{"compound": "tetragonal Ta4V", "space_group": "I4/m", "method": "PET-OMat-S (machine-learned potential)", "mean atomic volume [Å³/atom]": 17.4}
{"compound": "InSiGe2C3N", "space_group": "Pm", "method": "TASK", "electron band mass [m₀]": 0.34}
{"compound": "trigonal LaLuAl2O6", "space_group": "P-3m1", "system": "at 15 gigapascals", "method": "HSE06", "a-axis length [Å]": 3.441, "unit cell dimension c [Å]": 11.22, "volumetric mass density [g/cm³]": 6.694, "average nearest-neighbor distance ⟨d_NN⟩ [Å]": 1.898, "minimum first-shell distance around La [Å]": 2.301, "maximum first-shell bond length around lanthanum [Å]": 2.301}
{"compound": "orthorhombic Pd5RhCo10", "space_group": "C222", "method": "PBEsol", "D(E) averaged from about 0.4 eV below to about 0.4 eV above E_F [states/eV per atom]": 1.151, "spin polarisation near the Fermi level [%]": -60.04, "highest spin moment of any atom [μB]": 1.832}
{"compound": "cubic titanium trialuminide", "method": "WC", "D(E) averaged from about 0.2 eV below to about 0.2 eV above E_F [states/eV per atom]": 0.589, "mean carrier speed at the Fermi energy [10⁵ m/s]": 5.232}
{"compound": "monoclinic Ag4SeF2", "space_group": "P21/m", "method": "MS-B86bl", "D(E) averaged from about 0.4 eV below to about 0.4 eV above E_F [states/eV per atom]": 0.199}
{"compound": "RuNiPd4", "space_group": "Amm2", "method": "PBEsol", "D(E) averaged from about 0.2 eV below to about 0.2 eV above E_F [states/eV per atom]": 1.766, "spin polarisation near the Fermi level [%]": -28.24, "highest spin moment of any atom [μB]": 0.832}
{"compound": "VTa3C3Si", "space_group": "R3m", "system": "on the lattice of ZrTa3C3Si", "method": "HSE06", "D(E) averaged from about 0.2 eV below to about 0.2 eV above E_F [states/eV per atom]": 0.461}
{"compound": "hexagonal Sb2Si3S9", "space_group": "P63/m", "method": "rev-vdW-DF2", "mean atomic volume [Å³/atom]": 25.6}
{"compound": "tetragonal FeCu2Ga", "space_group": "P4/mmm", "method": "PET-OMat-S (machine-learned potential)", "C44 [GPa]": 79.81, "Voigt-Reuss-Hill Poisson ratio ν_VRH": 0.315, "longitudinal wave velocity of the polycrystalline aggregate [km/s]": 5.054, "transverse elastic wave velocity in the polycrystal [km/s]": 2.627, "Debye temperature from elastic wave velocities [K]": 379.4}
{"compound": "cubic ZnAs2 (zinc diarsenide)", "space_group": "Pa-3", "method": "r2SCAN", "ΔE_f [eV/atom]": 0.10, "measured": "ZnAs2 (P21/c): formation enthalpy -73.61 kJ/mol (emf of a molten-salt cell)"}
{"compound": "monoclinic BeCd2Te2Se", "space_group": "Cm", "method": "r2SCAN", "ΔE_f [eV/atom]": -0.50}
{"compound": "Cu2Sn", "space_group": "P63/mmc", "method": "MS-PBEl", "ΔE_f [eV/atom]": 0.13}
{"compound": "rhombohedral Ge3H12AlN", "space_group": "R3m", "method": "rVV10", "ΔE_f [eV/atom]": 0.07}
{"compound": "Mg3LuTi2N3O3", "space_group": "C2/m", "method": "SevenNet-0 (machine-learned potential)", "remark": "without LO-TO splitting", "maximum zone-center phonon frequency (no LO-TO splitting) [cm^-1]": 567}
{"compound": "cubic ZrB12 (zirconium dodecaboride)", "space_group": "Fm-3m", "system": "(001) in-plane biaxial strain of +2%, no out-of-plane cell relaxation", "method": "LDA", "D(E) averaged from about 0.4 eV below to about 0.4 eV above E_F [states/eV per atom]": 0.105}